DFT results

Compound & Space group & Case & Functional & Calculated energy band gap [eV] & measured \\
\hline
D022 vanadium trialuminide & - & (100) slab, thickness t = 9.4 Å & vdW-DF & 0.00 & - \\
ordered In$_{0.5}$Ga$_{0.5}$S$_{0.5}$Se$_{0.5}$ & P3m1 & 2D sheet, 2-layer & r²SCAN+D3(BJ) & 1.55 & - \\
barium selenite & P2$_{1}$/m & - & DFT (PBEsol) & 3.71 & - \\
ordered HfGe$_{0.5}$Si$_{1.5}$N$_{4}$ & Pm & - & mBJ & 3.18 & - \\
SnZrS$_{2}$Se$_{2}$ & Cm & - & PBE+D3(BJ) & 0.00 & - \\
CdTe & - & (110) film, about 9 Å thick, with S for the outermost Te & HSE06@PBE & 1.69 & - \\
c-boron phosphide & - & (110) slab, thickness t = 9.6 Å & HSE06@PBE & 1.21 & bulk BP (zinc blende, F-43m): band gap 2.02 eV (single crystal, 298 K, indirect, photo-emf at Au contact) \\
Y2Ga3Al3N8 & Pm & - & HSE06@PBE & 3.52 & - \\
ordered W$_{0.5}$Mo$_{0.5}$InAs & C2/m & (100) slab, thickness t = 18.7 Å & DFT (PBEsol) & 0.00 & - \\
PtMnSe$_{3}$S & - & 2D sheet & HSEsol & 0.50 & - \\
MoSTe & R3m & 2D sheet, 1L nanosheet & r2SCAN meta-GGA & 1.30 & - \\
ordered Zr$_{0.5}$Ti$_{0.5}$O$_{2}$ & I4$_{1}$/a & - & PBE0 & 5.58 & Zr0.5Ti0.5O2 (alloy, Pbcn): band gap 3.65 eV (diffuse reflectance at room temperature) \\